PBEsol predicts that SnV4N2O (No. 187) (remark: without LO-TO splitting) has a top zone-centre optical mode of 657 cm^-1.

r2SCAN gives Ag2CdGeTe2Se2 (C2) (+1.5% biaxial strain in the (100) plane, other dimensions held) a lowest optical phonon frequency at Γ (imaginary shown as negative) of 31.17 cm^-1.

SCAN+rVV10 gives ordered Cs0.5Rb0.5Te (No. 26) an electron effective mass of 0.99 m₀.

In experiments on RuNb (P4/mmm), the volume is 15.21 Å³/atom (diffraction). MACE-MPA-0 (machine-learned potential) gives RuNb (No. 65) a mean atomic volume of 16.1 Å³/atom.